Simulation summary

TiMo (#227)
functional: HSE06
computed band gap: 0.0 eV

ScGeBiTe4, two-dimensional (2D) nanosheet, biaxially strained in plane by +0.5%
functional: LDA
hole mass (harmonic mean over directions): 0.471 m_e

PtMn8 (#139)
functional: PBEsol
remark: doubtful: the reference from which the result counts may be unsound
energy of formation: 0.0 eV/atom

Ti5Ni4Al (P4/mmm)
functional: r2SCAN+rVV10
density of states within about 0.2 eV of the Fermi level: 1.095 states/eV per atom

Na2Pt4SeS5 (#8)
functional: PBEsol
energy of formation: -0.6 eV/atom

Co7Ag (#42), (001)-plane biaxial strain: +1%
functional: PBEsol
density of states within about 0.2 eV of the Fermi level: 0.964 states/eV per atom
spin polarisation near the Fermi level: -67.55 %
largest spin moment on one atom: 1.631 μB
energy relative to the unstrained cell: 2.528 meV/atom
mean in-plane stress, positive in tension: 3.642 GPa

palladium disulfide (#58), (100)-plane biaxial strain: +1.2%
functional: PBEsol+DMFT
largest lasting moment of a d shell in the paramagnet: 0.113 μB
largest instantaneous moment of a d shell: 0.910 μB
mass enhancement of the quasiparticles: 1.151

Cu4ScInAl2S4Se4 (#5)
functional: r2SCAN
lattice constant a: 7.860 Å
lattice constant b: 11.15 Å
lattice constant c: 7.755 Å
density: 4.457 g/cm³
mean distance to the nearest neighbour: 2.336 Å
β of the conventional cell: 90.82 °

dinickel phosphide (#140)
functional: r2SCAN
volume: 12 Å³/atom
lab value: Ni2P (P-62m): volume 11.17 Å³/atom (diffraction)

Cr5Ga2C3 (#166)
functional: r2SCAN
energy of formation: 0.0 eV/atom

FeCoNi4Zn2C2 (#139)
functional: r2SCAN
elastic constant C33: 478.5 GPa
elastic constant C44: 91.73 GPa
Poisson's ratio (Hill average): 0.311
longitudinal speed of sound in a polycrystal: 6.617 km/s
transverse speed of sound in a polycrystal: 3.468 km/s
elastic Debye temperature: 531.2 K

Mg4Ta2O9 (#147)
functional: PBEsol
density: 5.966 g/cm³
mean distance to the nearest neighbour: 1.940 Å
lattice constant a: 5.181 Å
lattice constant c: 14.44 Å

Cd3PbSeTe3 (P3m1)
functional: GW (G0W0@HSE06)
computed band gap: 1.6 eV

Mn3FeNi2 (#123)
functional: MACE-MPA-0 (machine-learned potential)
shear modulus (Hill average): 63.35 GPa
Young's modulus (Hill average): 165.2 GPa
elastic constant C11: 164.1 GPa
elastic constant C12: 125.2 GPa
elastic constant C13: 127.4 GPa
elastic constant C33: 177.9 GPa

Au3TeSe3Br (#160), using the Ag3TeSe3Br cell parameters
functional: r2SCAN+D3(BJ)
remark: doubtful: the cell's symmetry or starting geometry may have kept it from a lower structure
density of states within about 0.2 eV of the Fermi level: 0.076 states/eV per atom

Ru2Nb2C3 (#12)
functional: MACE-MPA-0 (machine-learned potential)
lowest optical phonon at the zone centre (negative if imaginary): 122.1 cm⁻¹